compound  space group  case  measured  theory  remark  result
Ba2Sr2Sn3Si5  Cm  -2% biaxial strain in the (001) plane  -  DFT (r2SCAN)  -  density of states within about 0.4 eV of the Fermi level 0.166 states/eV per atom; energy relative to the unstrained cell 9.306 meV/atom; mean in-plane stress, positive in tension -2.513 GPa
CoIrSi4  P4/mmm  -  -  LAK  -  density of states within about 0.2 eV of the Fermi level 0.292 states/eV per atom
MgZn2O3  P3m1  P3m1 order with 33% unlike pairs  -  SevenNet-l3i5 (machine-learned potential)  -  volume 12 Å³ per atom
InSbTe3  -  2D sheet, +2% uniaxial strain along a shortest lattice vector, other dimensions held  -  DFT (PBEsol)  doubtful  ionization energy 4.9 eV
Bi2Se3  -  2D sheet  -  hybrid DFT (HSE06)  -  electron affinity 4.9 eV
Y2GaAlO6  Cm  -  -  DFT (PBE)  -  electron effective mass 0.47 electron masses
FePdNi6  P4/mmm  -  -  DFT (PBEsol)  -  density of states within about 0.2 eV of the Fermi level 1.154 states/eV per atom; spin polarisation near the Fermi level -66.16 %; largest spin moment on one atom 2.777 μB
Ta5Al2C3  R-3m  at 16 GPa  -  DFT (PBE)  -  change in volume -6.319 %
InSc4Al2N7  I4mm  -  -  PET-MAD-S 1.6 (machine-learned potential)  -  volume 11 Å³ per atom
YCl3  -  sheet, +1.5% biaxial strain in its plane  -  DFT (PBEsol)  -  calculated smallest direct gap 5.143 eV
AgTiCo6C2  P4/mmm  on the lattice of MgTiCo6C2  -  DFT (PBEsol)  -  magnetic moment 0.1 μB per atom
hexagonal Ni2In  -  at 6 GPa  Ni2In (NiAs type, P63/mmc) at ambient pressure: a = 4.2 Å  DFT (PBE)  -  lattice constant a 4.265 Å; lattice constant c 5.178 Å; density 9.455 g/cm³; mean distance to the nearest neighbour 2.505 Å; shortest distance from Ni to its first shell of neighbours 2.462 Å; longest distance from Ni to its first shell of neighbours 2.782 Å
Ga4SeS3  P3m1  -0.8% biaxial strain in the (0001) plane  -  PBE0@PBE  -  calculated smallest direct gap 3.165 eV
AlGe2TaO6  Fm-3m  -  -  DFT (PBEsol)  -  electron effective mass 0.27 electron masses
ideal beta-cristobalite GeO2  Fd-3m  -  GeO2 (P42/mnm): volume 9.20 Å³/atom (diffraction)  PET-OMat-S+D3(BJ) (machine-learned potential)  -  volume 21 Å³ per atom
LaLuO3  P3m1  -  LaLuO3 (perovskite, Pnma): optical gap 5.6 eV  DFT (PBEsol)  -  calculated smallest direct gap 4.264 eV
SiWO5  I4mm  -  -  PET-OMAD-S+D3(BJ) (machine-learned potential)  -  lowest optical phonon at the zone centre (negative if imaginary) -194.5 cm⁻¹
Zr2TiGeO8  Cm  -1.2% biaxial strain in the (010) plane  -  DFT (LDA)  -  calculated smallest direct gap 2.907 eV
6H-SiC  -  +3.6% shear strain between [11-20] and [0001]  unstrained SiC (6H, P63mc): band gap 3.0 eV (indirect)  HSE06@PBE  -  calculated band gap 2.8 eV
CoVS2Br2  -  2D sheet, +1.5% biaxial strain in its plane  -  HSEsol  -  calculated band gap 0.0 eV
CaGaGeH  P3m1  +2% biaxial strain in the (0001) plane  unstrained CaGaGeH (P3m1): a = 4.151, c = 4.8 Å (diffraction)  DFT (PBE)  -  lattice constant a 4.238 Å; lattice constant c 4.737 Å; density 4.134 g/cm³; shortest distance from Ca to its first shell of neighbours 2.468 Å; longest distance from Ca to its first shell of neighbours 2.468 Å; strain normal to the (0001) plane -1.160 %
Ga2SeS  P6_3mc  -1% uniaxial strain along [1-100]  -  PBE+D3  -  electron effective mass 0.15 electron masses
collapsed tetragonal CaFe2As2  -  -2.4% biaxial strain in the (110) plane  -  PET-OMat-S (machine-learned potential)  -  volume 16 Å³ per atom
LaScO3  I4/mcm  -  -  BLYP  -  hole mass (harmonic mean over directions) 0.819 m_e
KScSn2O6  P4/mmm  -  -  DFT (PBE)  -  lattice constant a 4.033 Å; lattice constant c 8.136 Å; density 5.238 g/cm³; mean distance to the nearest neighbour 2.176 Å
In3AlAs4  Amm2  -  -  PET-MAD-S 1.6 (machine-learned potential)  -  formation energy -0.4 eV per atom
Sn2CdTe3  P-3m1  -  -  DFT (PBE)  -  formation energy -0.3 eV per atom
SnGe  P2/c  -  -  WC  -  density of states within about 0.2 eV of the Fermi level 0.435 states/eV per atom; mean Fermi velocity 10.71 10⁵ m/s
ScInN2  P3m1  +3.6% biaxial strain in the (0001) plane  -  hybrid DFT (HSE06)  -  calculated band gap 1.9 eV
InAlAsP  Pmm2  -  -  MACE-MPA-0 (machine-learned potential)  -  lowest optical phonon at the zone centre (negative if imaginary) 84.90 cm⁻¹
SrBiSbO6  P312  at 15 GPa  -  DFT (PBEsol)  -  lattice constant a 5.353 Å; lattice constant c 4.815 Å; density 7.147 g/cm³; mean distance to the nearest neighbour 2.033 Å; shortest distance from Bi to its first shell of neighbours 2.076 Å; longest distance from Bi to its first shell of neighbours 2.076 Å
W3ZrS4Se4  P-6m2  -  -  GFN1-xTB (tight binding)  doubtful: it relaxed to a cell whose proportions differ from the given one's by over 8%  volume 19 Å³ per atom